crystal & space group & case & experimental value & theory & remark & result \\
\hline
Heusler Co₂VGa & - & - & formation enthalpy -113 kJ/mol (at 298 K, by direct synthesis calorimetry) & HSE06+D3 & - & formation energy -0.3 eV per atom \\
rubidium hexafluorozirconate (Rb₂ZrF₆) & P3̄m1 & - & - & BLYP & the highest of several in any direction & LO phonon at Γ 546 cm⁻¹ \\
Ba5Nb4O15 & P-3m1 & - & - & LDA & - & electronic permittivity 5.18 \\
Tl2212 (Tl₂Ba₂CaCu₂O₈) & I4/mmm & - & volume 14.52 Å³/atom (diffraction) & r²SCAN+D4 & - & volume 15 Å³ per atom \\
xenotime YPO4 & I41/amd & - & - & PBE & - & formation energy -3.0 eV per atom \\
Mn3Al2Si3O12 & Ia-3d & - & - & PBE+D3 & D3 may have made this false; in its own antiferromagnetic order & net magnetic moment 0.0 μB per atom \\
NaYTe₄O₁₀ & P4₂/nbc & - & a = 8.934, c = 13.485 Å (298 K, diffraction) & rVV10 & - & lattice constant a 8.989 Å; lattice constant c 13.714 Å \\
gadolinium monosilicide (GdSi) & Pnma & - & saturation moment per atom 3.65 μB (single crystal, in a saturating field, 4.2 K, pulsed-field magnetization up to 40 T) & revPBE & in its own antiferromagnetic order & net magnetic moment 0.0 μB per atom \\
Co2B & I4/mcm & - & net moment 0.54 μB/atom (at a low temperature, by magnetometry, on a single crystal) & BLYP & - & net magnetic moment 0.7 μB per atom \\
Ag₂In₂GeSe₆ & Cc & based on the r²SCAN-rVV10 crystal structure & optical gap 1.55 eV (single crystal, 300 K) & CAM-B3LYP & - & computed least direct gap 3.88 eV \\
caesium silver bismuth chloride double perovskite & - & - & C44 8.55 GPa (single crystal, 293 K, Brillouin light scattering) & PBEsol & - & elastic constant C33 48.5 GPa; elastic constant C44 8.1 GPa; elastic constant C66 8.1 GPa \\
half-Heusler titanium nickel stannide & - & - & - & OFR2 & - & formation energy -0.6 eV per atom \\